DFT results

The (10-10) surface of BaPt2CuGa4 in R-3m (3.7 Å film) was studied in r²SCAN+SOC, where its density of electronic states g(E) within roughly 0.2 eV on either side of the Fermi level equals 0.516 states/eV per atom.
A neutral Mo vacancy (6-fold site) in Mo2V2S7Te in P3m1 (36-atom cell) was studied in r²SCAN+D3(BJ), where its density of electronic states g(E) within roughly 0.4 eV on either side of the Fermi level equals 0.332 states/eV per atom, its near-EF spin polarization equals -22.73 %, its total spin moment ms of the cell equals 5.718 Bohr magnetons and its highest spin moment of any atom equals 0.988 Bohr magnetons.
Mg4Nb2O9 in P-3c1 was studied in DFT (r2SCAN), where its CBM effective mass equals 1.47 m₀.
Within r²SCAN+rVV10, orthorhombic CrGaSe₃ in Cmc2₁ is found to have a net magnetic moment μ of 0.60 μ_B/atom.
Within r²SCAN+rVV10, the neutral point defect V_Si in monoclinic SnGeSi₂O₈ in P2/m (48-atom supercell, elemental reference states) is found to have an E_f of 14.80 eV.
The (10-10) surface of GaAl2C in P63/mmc (7.9 Å film) was studied in DFT (r2SCAN), where its density of electronic states g(E) within roughly 0.2 eV on either side of the Fermi level equals 0.102 states/eV per atom.
Within DFT (r2SCAN), the point defect In_Ga (site 2 of 2) in tetragonal TaRh₅Ga₄ in P4/mmm (1 of 16 replaced) is found to have a density of electronic states g(E) within roughly 0.4 eV on either side of the Fermi level of 0.367 states/eV per atom.
Within hybrid DFT (HSE06), the rhombohedral MgHf₂Pt₄Zn (101̄0) surface in R3̄m (slab thickness = 6.5 Å) is found to have a work function φ of 3.88 eV.
tetragonal CdSe in P4₂/mnm was studied in hybrid DFT (HSE06), where its volume equals 30.5 A^3/atom. In the lab, CdSe (P63mc) shows a volume of 28.05 Å³/atom (diffraction).
CoAgCu4 in P4mm was studied in DFT (r2SCAN), where its cell parameter a equals 2.603 Å and its cell length c equals 10.98 Å.
The (010) surface of HgN2 in C2/m (8.7 Å film) was studied in DFT (PBEsol), where its ionization potential (IP) equals 4.95 eV.
Within MACE-MPA-0 (machine-learned potential), the triclinic CdGe₂O₅ (010) surface in P1̄ (slab thickness = 9.9 Å) (remark: doubtful) is found to have a surface energy γ of 0.93 J/m^2.
the tetragonal Cu₂P (101) surface in P4/nmm (slab thickness = 12.2 Å) was studied in mBEEF (remark: doubtful: it includes the strain energy of another functional's geometry), where its surface energy γ equals 0.38 J/m^2.
triclinic CuHg₂BSe₂S₂ in P1 was studied in HSEsol, where its calculated bandgap energy equals 0.82 eV.
Within DFT (r2SCAN), the neutral point defect V_In in tetragonal Ni₅InTe in P4/mmm (28-atom host supercell) is found to have an average nearest-neighbor outward relaxation at the defect site of -0.122 Å and a largest displacement of a host atom of 0.142 Å.
tetragonal LaIrGeN in P4/nmm was studied in DFT (r2SCAN), where its calculated bandgap energy equals 0.00 eV.
The neutral point defect Al_Y (4-fold site) in tetragonal Y₃Al₂ in P4/mbm (30-atom host supercell) was studied in vdW-DF2, where its density of electronic states g(E) within roughly 0.4 eV on either side of the Fermi level equals 1.093 states/eV per atom.
The point defect S_O (next to 4 La) in orthorhombic La₂SnO₅ in Pbam (1 of 20 replaced) was studied in r²SCAN0, where its calculated widest gap in the density of states around EF equals 3.974 eV and its calculated HOMO-LUMO gap equals 3.974 eV.
Within DFT (PBEsol), triclinic Bi₂S₃ in P1̄ is found to have a calculated widest gap in the density of states around EF of 0.538 eV and a calculated HOMO-LUMO gap of 0.538 eV. In the lab, Bi2S3 (Pnma) shows a band gap of 1.3 eV (298 K).
The neutral point defect V_Pt (9-fold site) in triclinic Pt₂GeSi₂ in P1̄ (30-atom host supercell) was studied in DFT (PBEsol), where its density of electronic states g(E) within roughly 0.4 eV on either side of the Fermi level equals 0.340 states/eV per atom.
Within DFT (r2SCAN), the tetragonal ordered Zr₀.₅Ti₀.₅Pd (110) surface in P4/mmm (slab thickness = 8.7 Å) is found to have a surface energy γ of 1.62 J/m^2.
Within hybrid DFT (HSE06), the monoclinic In₂B₂PAs₃ (010) surface in Cm (slab thickness = 3.7 Å) is found to have a calculated bandgap energy of 1.88 eV.
the hexagonal Ba₂Pt₃Zn₆ (101̄0) surface in P6̄2m (slab thickness = 13.5 Å) was studied in hybrid DFT (HSE06), where its work function φ equals 2.76 eV.
Within hybrid DFT (HSE06), the point defect In_Zn in hexagonal SrPtZn in P6₃/mmc (1 of 8 replaced) (remark: doubtful: it includes the strain energy of another functional's geometry) is found to have a ΔE_sub of 0.08 eV.
tetragonal TiCoPtGa in I4̄m2 was studied in SCAN+rVV10, where its density of electronic states g(E) within roughly 0.2 eV on either side of the Fermi level equals 0.228 states/eV per atom and its mean Fermi velocity ⟨vF⟩ equals 3.025 10⁵ m/s.
The (11-20) surface of BaVRuO6 in P312 (10.2 Å film) was studied in hybrid DFT (HSE06) (remark: not the ground state), where its electron affinity (EA) equals 4.36 eV.
Within r²SCAN-L, the (001) surface of CsBeF3 in P212121 (12.9 Å film) (remark: doubtful: it includes the strain energy of another functional's geometry) is found to have a surface energy γ of 0.14 J/m^2.
Within DFT (PBEsol), a (001)-oriented slab of HfVO₄ (~10 Å thick ({110} of the parent tetragonal lattice), outermost O replaced by S) is found to have a density of electronic states g(E) within roughly 0.2 eV on either side of the Fermi level of 0.476 states/eV per atom, a near-EF spin polarization of 92.23 % and a highest spin moment of any atom of 1.331 Bohr magnetons.
Within DFT (PBEsol), a (001)-oriented slab of CrPd₄ (thickness ~8 Å, V replacing the outermost Cr atoms) (remark: doubtful) is found to have an average nearest-neighbor distance of 2.576 Å, a separation of the outermost nuclei along the surface normal of 5.852 Å and a dNN between a substituted site and the rest of the film of 2.499 Å.
Within rVV10, the point defect Cl_Se in triclinic Hf₂TaS₄Se₂ in P1̄ (1 of 8 replaced) (remark: doubtful: the cell isn't fully relaxed) is found to have a ΔE_sub of -1.14 eV.
the rhombohedral Mo₂Ru₅ (112̄0) surface in R3̄m (slab thickness = 6.7 Å) was studied in DFT (r2SCAN), where its density of electronic states g(E) within roughly 0.2 eV on either side of the Fermi level equals 1.128 states/eV per atom.
trigonal Mg₃Y₃IrCuZn in P3 was studied in vdW-DF-C09, where its density of electronic states g(E) within roughly 0.4 eV on either side of the Fermi level equals 0.786 states/eV per atom.